Within HSE, BCLa4Ni2Zn2 in I4/mmm, tetragonal (remark: without LO-TO splitting) is found to have a top zone-centre optical mode of 731 cm-1.
Experiment gives unstrained GaN (P63mc) a highest zone-centre phonon of 692 cm⁻¹ (300 K, inelastic x-ray scattering). wurtzite GaN ((11-20) biaxial strain, ε = +2%) was studied in r²SCAN (remark: without LO-TO splitting), where its top zone-centre optical mode equals 665 cm-1.